Simulation summary

Nb2ZrN3 (space group P-6m2)
functional: HSE06
DOS within ~0.4 eV of EF: 0.233 states/eV per atom

ordered Sn0.25Si0.25Ge0.5 (space group C222), neutral point defect V_Sn (site 2 of 2), 24-atom cell, from the pure elements
functional: LDA
defect formation energy: 2.60 eV

Sc5Sb4Te (space group I4/m)
functional: PBEsol
V/N: 24.5 Å³ per atom

m-lanthanum niobate
functional: HSE06
calculated smallest direct gap: 5.533 eV
lab value: optical gap = 4.35 eV (from a fit that allows for excitons, at an unstated temperature, by diffuse reflectance, on a powder)

(010) Ag2AsS3 surface (space group Imm2), 17.1 Å film
functional: HSE06
DOS within ~0.2 eV of EF: 0.107 states/eV per atom

(001) Cu2BaS2 surface (space group Pnma), 20.4 Å film
functional: vdW-DF3-opt1
remark: doubtful: it includes the strain energy of another functional's geometry
specific surface energy: 0.81 J/m^2

(010) ordered Hf0.2Zr0.4Ti0.4N surface (space group Immm), 8.9 Å film
functional: WC
work function Φ: 2.30 eV

(010) WZnCd2O6 surface (space group P21/c), 8.2 Å film
functional: PET-MAD-S 1.6+D3(BJ) (machine-learned potential)
specific surface energy: 1.28 J/m^2